Ca2Pd3Ge (R-3m): calculated and measured properties

Lattice constant c: calculated: PBE 12.41 Å; PBEsol 12.24 Å; r2SCAN 12.32 Å | experiment: 12.167 Å (single crystal, single-crystal X-ray diffraction)
Lattice constant a: calculated: r2SCAN 5.615 Å; PBEsol 5.567 Å; PBE 5.667 Å | experiment: 5.619 Å (single crystal, single-crystal X-ray diffraction)